DFT results

r2SCAN meta-GGA run on Ti3Ni2Al (P4/mmm) finished: c33 = 203.7 GPa, c44 = 57.50 GPa, Poisson's ratio (Voigt–Reuss–Hill average) = 0.350, longitudinal sound velocity vl (polycrystalline) = 6.104 km/s, aggregate shear-wave velocity VS = 2.934 km/s, elastic-constant Debye temperature TD = 404.6 K
DFT (PBEsol) run on NaAcFeH6 (P3m1) finished: B0 = 59 GPa
HSE06 hybrid DFT run on YScCu2Te4 (P2/m) finished: strong optical absorption onset E_onset at 10 μm⁻¹ = 1.839 eV, reflectance at 589 nm = 39.17 %, refractive index at 589 nm = 4.054, extinction coefficient at 589 nm = 1.056, refractive index at 193 nm = 2.022, extinction coefficient at 193 nm = 1.842
PBEsol+U run on Na2MnF6 (P-31m), spins ferromagnetic finished: largest atomic spin magnetic moment = 2.678 Bohr magnetons
DFT (PBEsol) run on HgVF6 (R-3) finished: lattice constant a = 5.206 Å, c-axis length = 14.46 Å, D_calc = 5.363 g/cm^3, mean nearest-neighbour distance = 1.907 Å
HSE06 hybrid DFT run on Ta4Mo3Ir (Pmmm) (remark: without LO-TO splitting) finished: highest optical phonon frequency at Γ = 256 cm-1
TPSS run on ZrTiAs2Se2 (Imm2) finished: DOS within ~0.4 eV of EF = 0.232 states/eV per atom
r2SCAN+D3(BJ) run on Ge2H2Cl4 (P21/c), cell parameters taken from Si2H2Cl4 finished: mean nearest-neighbour distance = 1.833 Å, d_avg (Ge site to first-shell neighbours) = 1.516 Å
DFT (PBEsol) run on copper thiophosphate (P-43m) finished: G_VRH = 33.65 GPa, polycrystalline Young's modulus (Hill) = 90.34 GPa, c11 = 122.3 GPa, c12 = 82.08 GPa, c44 = 47.47 GPa, Poisson's ratio (Voigt–Reuss–Hill average) = 0.342
DFT-LDA run on CoPt3 (I4/mmm) finished: cell volume per atom = 13.7 Å^3/atom [experiment: CoPt3 (Pm-3m): volume = 14.06 Å³/atom (diffraction)]
OFR2 run on PtTa2Te6 (C2/m), at p = 2 GPa finished: DOS within ~0.2 eV of EF = 0.420 states/eV per atom
SevenNet-0 (machine-learned potential) run on YIrAl6 (P4/mmm) finished: lowest ω_opt(Γ) (< 0 if imaginary) = 36.70 cm-1
PET-OMat-S (machine-learned potential) run on PdPt3Si4 (P-1) finished: B0 = 168 GPa
HSE06 hybrid DFT run on GaB3N2P2, 2D sheet finished: theoretical Eg^dir = 3.124 eV
rVV10 run on AsSb2Te4 (R-3m) finished: lowest ω_opt(Γ) (< 0 if imaginary) = 39.30 cm-1
HSE06 hybrid DFT run on Si5Te6 (C2/m), on the lattice of Si5Se6 finished: DOS within ~0.4 eV of EF = 0.264 states/eV per atom
vdW-DF2 run on Hg2SiS4 (I-42m) finished: cell volume per atom = 26.3 Å^3/atom
SCAN+rVV10 run on GaAlSe2 (I4/mcm), +1% biaxial strain in the (001) plane finished: elastic strain energy = 0.712 meV atom⁻¹, mean in-plane normal stress in the tension-positive convention = 0.662 GPa
HSE06 hybrid DFT run on Ba2CoUO6 (Fm-3m) finished: total magnetic moment per atom = 0.30 Bohr magnetons per atom
MACE-MPA-0 (machine-learned potential) run on Sc2Ni3Cu3 (R32) finished: lowest ω_opt(Γ) (< 0 if imaginary) = 78.32 cm-1
HSE06 hybrid DFT run on TiNb15 (Pm-3m) finished: B0 = 176 GPa
HSE06 hybrid DFT run on K2LiScBr6 (I4/m), -0.75% biaxial strain in the (001) plane finished: lattice constant a = 7.345 Å, c-axis length = 11.11 Å, D_calc = 3.378 g/cm^3, mean nearest-neighbour distance = 2.806 Å, shortest Br–X distance (X in the first shell) = 2.644 Å, longest Br–neighbour distance in the first coordination sphere = 2.893 Å
DFT-LDA run on B2 CuTi (Pm-3m) (remark: doubtful) finished: total magnetic moment per atom = 0.31 Bohr magnetons per atom
N12 run on Ba2SrCaTe4 (P2/m) finished: formation energy = -1.55 eV per atom
r2SCAN meta-GGA run on LaFe2Zn2C (P4/mmm) finished: cell volume per atom = 15.2 Å^3/atom
HSE06 hybrid DFT run on Ba2SeH2 (I4/mmm), under uniaxial strain of +1.6% in the [100] direction finished: cell volume per atom = 24.4 Å^3/atom
HSE06+D3 run on Hf2Pt2S3Se5 (P3m1), +2% uniaxial strain along [1-100] finished: lattice constant a = 3.710 Å, c-axis length = 23.21 Å, D_calc = 7.525 g/cm^3, mean nearest-neighbour distance = 2.517 Å, shortest S–X distance (X in the first shell) = 2.415 Å, longest S–neighbour distance in the first coordination sphere = 2.545 Å
DFT (PBEsol) run on CsCaSbCl6 (P312), +1% biaxial strain parallel to (0001), zero out-of-plane strain finished: theoretical Eg^dir = 3.523 eV
PET-MAD-S 1.6 (machine-learned potential) run on Zr3TaAl2C2 (P-3m1) finished: B0 = 133 GPa
MACE-MPA-0 (machine-learned potential) run on Sr2Rh4NiSb3 (P-4m2) finished: G_VRH = 28.32 GPa, polycrystalline Young's modulus (Hill) = 76.71 GPa, c11 = 119.6 GPa, c12 = 50.68 GPa, c13 = 83.32 GPa, c33 = 137.8 GPa
DFT (PBEsol) run on Ti4CuRh (P4/mmm) finished: cell volume per atom = 14.9 Å^3/atom
MACE-MPA-0 (machine-learned potential) run on CsAuHgSe2 (Cmme) (remark: without LO-TO splitting) finished: highest optical phonon frequency at Γ = 213 cm-1